Task: estimate the r2SCAN+rVV10 result for CdZnSeS (R3m).
Answer: average volume per atom 23.7 Å³ per atom

Task: estimate the r²SCAN result for Ca5Rh19P12 (P-62m).
Answer: average volume per atom 14.9 Å³ per atom
Measurements on it find a volume of 14.81 Å³/atom (diffraction).

Q: What does r²SCAN give for ThZn3 (P63/mmc)?
A: The average volume per atom is 19.9 Å³ per atom.

Q: What does r²SCAN give for Rb3ScF6 (Fm-3m)?
A: The average volume per atom is 19.8 Å³ per atom.

Task: estimate the r²SCAN result for Ca5La3Se8 (R-3m).
Answer: average volume per atom 27.0 Å³ per atom

Task: estimate the r²SCAN result for wurtzite-stannite Cu2CdSiSe4.
Answer: average volume per atom 22.4 Å³ per atom

Q: What does r²SCAN give for LiSrAsO4 (Pna21)?
A: The average volume per atom is 14.0 Å³ per atom.

Q: What does PBEsol give for rock salt ZrN (Fm-3m)?
A: The average volume per atom is 11.8 Å³ per atom.
When ZrN (Fm-3m) is measured, the volume is 11.99 Å³/atom (diffraction).

Task: estimate the r2SCAN+rVV10 result for BeAl2SiN4 (I-42m).
Answer: average volume per atom 9.4 Å³ per atom

Task: estimate the r2SCAN+rVV10 result for Cd3Se2S (P3m1).
Answer: average volume per atom 27.2 Å³ per atom

Task: estimate the HSE06 result for Sr3B2S6 (C2/c).
Answer: average volume per atom 23.6 Å³ per atom
Experiment gives it a volume of 23.05 Å³/atom (diffraction).

Q: What does r²SCAN give for Sc2Al (P63/mmc)?
A: The average volume per atom is 21.3 Å³ per atom.

Task: estimate the r2SCAN+rVV10 result for GeAsSe (C2/m).
Answer: average volume per atom 24.9 Å³ per atom
Experiment gives GeAsSe (Pnna) a volume of 24.94 Å³/atom (diffraction).

Task: estimate the r2SCAN+U result for GeMoO2 (P2/c).
Answer: average volume per atom 13.5 Å³ per atom

Q: What does r²SCAN give for K4Pb3O8 (R-3m)?
A: The average volume per atom is 17.8 Å³ per atom.

Q: What does r²SCAN give for ordered Sc0.125Al0.875N (Cm)?
A: The average volume per atom is 10.9 Å³ per atom.

Q: What does r²SCAN give for Y5AsSe4 (Immm)?
A: The average volume per atom is 24.0 Å³ per atom.

Task: estimate the r²SCAN result for NiAs-type IrSb.
Answer: average volume per atom 19.5 Å³ per atom

Q: What does r2SCANh give for Sm2PdO4 (P21/c)?
A: The average volume per atom is 13.8 Å³ per atom.

Task: estimate the HSE06 result for CrO2 (Pnma).
Answer: average volume per atom 10.4 Å³ per atom
In the lab, CrO2 (P42/mnm) shows a volume of 9.50 Å³/atom (diffraction).

Task: estimate the r²SCAN result for Mn8Co (I4/mmm).
Answer: average volume per atom 14.1 Å³ per atom

Task: estimate the rev-vdW-DF2 result for SrSb2 (P21/m).
Answer: average volume per atom 31.4 Å³ per atom

Task: estimate the r²SCAN result for Cr3CAs (Cmcm).
Answer: average volume per atom 12.6 Å³ per atom

Task: estimate the r²SCAN result for KLiTiF6 (P312).
Answer: average volume per atom 14.8 Å³ per atom

Q: What does r²SCAN give for Y5Ge3 (P63/mcm)?
A: The average volume per atom is 25.2 Å³ per atom.

Q: What does r²SCAN give for Ti2Mn3Ge (P63/mmc)?
A: The average volume per atom is 14.2 Å³ per atom.

Task: estimate the r²SCAN result for GdCoRuGe2 (I-4m2).
Answer: average volume per atom 16.8 Å³ per atom

Task: estimate the r²SCAN result for Sc2Ni3Ga5 (Cmc21).
Answer: average volume per atom 14.9 Å³ per atom

Q: What does r²SCAN give for Ti3Zn (Pm-3m)?
A: The average volume per atom is 16.1 Å³ per atom.

Q: What does r²SCAN give for Cu2ZnSe2S (Cmc21)?
A: The average volume per atom is 20.0 Å³ per atom.

Q: What does r²SCAN give for NaMgRhH6 (F-43m)?
A: The average volume per atom is 8.7 Å³ per atom.

Task: estimate the r²SCAN result for W3Mo (Fm-3m).
Answer: average volume per atom 15.8 Å³ per atom